Q: What does DFT-LDA give for Ga3Se2S [P3m1] (+1.5% biaxial strain in the (0001) plane, other dimensions held)?
A: The calculated energy gap is 0.56 eV.

Task: estimate the hybrid DFT (HSE06) result for PtSeO$_4$ [Cmcm, orthorhombic].
Answer: calculated energy gap 1.60 eV

Q: What does HSE06+D3(BJ) give for TiHfSn2S8 [P2/m]?
A: The calculated energy gap is 0.64 eV.

Task: estimate the WC result for silver bismuth gallium selenide (Ag$_2$BiGaSe$_4$) [P1, triclinic] (atomic ordering with Cm symmetry) (remark: doubtful: the cells may differ in a second way, such as a distortion that only some of them made, so their differences needn't come from the stated change).
Answer: calculated energy gap 0.00 eV

Task: estimate the hybrid DFT (HSE06) result for Zr3Nb3Ir2 [Pmm2] (+2.25% shear strain between [100] and [001]).
Answer: calculated energy gap 0.00 eV

Q: What does hybrid DFT (HSE06) give for Sr2NiF6 [Cmce]?
A: The calculated energy gap is 4.90 eV.

Task: estimate the sX-LDA result for C$_4$H$_{10}$N$_2$O$_4$ [P2$_1$/c, monoclinic] (remark: doubtful: the result may have an error that comes from the set-up or the analysis).
Answer: calculated energy gap 3.96 eV

Task: estimate the rVV10 result for CTe$_2$ [Pbcn, orthorhombic] (at 0.5 GPa).
Answer: calculated energy gap 0.41 eV

Q: What does DD-RSH-CAM give for C$_{22}$H$_{12}$S$_4$ [P$\bar{1}$, triclinic]?
A: The calculated energy gap is 3.04 eV.

Task: estimate the hybrid DFT (HSE06) result for nickel selenide (Ni$_3$Se) [Cmcm, orthorhombic].
Answer: calculated energy gap 0.00 eV

Q: What does TASK give for Hg$_4$SSe$_2$Te [P$\bar{4}$m2, tetragonal]?
A: The calculated energy gap is 0.00 eV.

Q: What does HSE06+D3 give for C$_2$H$_4$S$_2$ [Pna2$_1$, orthorhombic] (+2.25% shear deformation between [010] and [100]) (remark: doubtful: the cell may not be fully relaxed)?
A: The calculated energy gap is 3.16 eV.

Q: What does DFT (r2SCAN) give for the Ta-Ir compound TaIr$_5$ [C2/m, monoclinic]?
A: The calculated energy gap is 0.00 eV.

Q: What does ωB97X give for SO$_2$Cl$_2$ [Fdd2, orthorhombic] (at 4 GPa)?
A: The calculated energy gap is 11.15 eV.

Task: estimate the rVV10 result for In7GaSe5S3 [P3m1] (remark: doubtful: the gap is so narrow that the bands may be crossed or inverted).
Answer: calculated energy gap 0.09 eV

Q: What does SCAN0 give for aluminum gallium nitride (AlGaN$_2$) [P3m1, trigonal] (+2.4% strain along [11$\bar{2}$0], no Poisson relaxation)?
A: The calculated energy gap is 4.54 eV.

Q: What does hybrid DFT (HSE06) give for lead nickel selenide (Pb$_3$Ni$_2$Se$_5$) [Cmmm, orthorhombic]?
A: The calculated energy gap is 0.00 eV.

Task: estimate the rev-vdW-DF2 result for NbPtS$_2$TeSe [P1, triclinic].
Answer: calculated energy gap 0.00 eV

Q: What does B3PW91 give for Cu2ZnSnSe4 [I-42m]?
A: The calculated energy gap is 0.88 eV.
In the lab, Cu2ZnSnSe4 (tetragonal (kesterite or stannite), I-4) shows a band gap of 0.95 eV (300 K, spectroscopic ellipsometry).

Task: estimate the DFT (r2SCAN) result for CdO [Fm-3m] (+1.6% biaxial strain in the (001) plane).
Answer: calculated energy gap 0.00 eV
As measured, unstrained CdO (Fm-3m) has an optical gap of 2.2 eV.

Q: What does WC give for the Pd-Al compound Pd$_2$Al [P6$_3$/mmc, hexagonal] (cell parameters taken from Pd$_2$Pb)?
A: The calculated energy gap is 0.00 eV.

Q: What does DFT (PBEsol) give for tin lead selenide (SnPb$_4$Se$_5$) [R$\bar{3}$m, rhombohedral] (+2.4% strain along [1$\bar{1}$00], no Poisson relaxation)?
A: The calculated energy gap is 0.00 eV.

Q: What does r2SCAN+D3(BJ)-ATM give for C9H9NO2 [P-1] (-1.2% biaxial strain in the (001) plane)?
A: The calculated energy gap is 3.17 eV.

Q: What does DFT (PBEsol) give for strontium magnesium phosphide (Sr$_3$Mg$_2$P$_4$) [C2/m, monoclinic] (+1% biaxial strain parallel to (100))?
A: The calculated energy gap is 0.00 eV.

Q: What does DFT-LDA give for ZrS3 [P21/m] (-2.25% uniaxial strain along [001])?
A: The calculated energy gap is 0.98 eV.
In experiments on unstrained ZrS3 (P21/m), the band gap is 1.91 eV.

Q: What does hybrid DFT (HSE06) give for tantalum rhodium phosphide (Ta$_4$Rh$_5$P$_5$) [I$\bar{4}$, tetragonal] (at 4 GPa)?
A: The calculated energy gap is 1.63 eV.

Task: estimate the DFT-LDA result for InAlSbAs [P3m1, trigonal] (remark: doubtful: the gap is so narrow that the bands may be crossed or inverted).
Answer: calculated energy gap 0.03 eV

Q: What does hybrid DFT (HSE06) give for radium strontium lead arsenide (RaSr$_2$Pb$_6$As$_6$) [P$\bar{3}$1m, trigonal]?
A: The calculated energy gap is 0.54 eV.

Task: estimate the vdW-DF result for Sn3S2Se2Te2 [P3m1] (on the lattice of Pt3S2Se2Te2).
Answer: calculated energy gap 0.00 eV

Task: estimate the hybrid DFT (HSE06) result for Ga$_7$PAs$_4$Sb$_2$ [R3m, rhombohedral] (cell parameters taken from In$_7$PAs$_4$Sb$_2$).
Answer: calculated energy gap 0.00 eV

Q: What does DD-RSH-CAM give for SiP2O7 [P63/m]?
A: The calculated energy gap is 11.16 eV.

Task: estimate the DD-RSH-CAM result for CSe$_2$ [Pbcn, orthorhombic] (at 3 GPa).
Answer: calculated energy gap 2.49 eV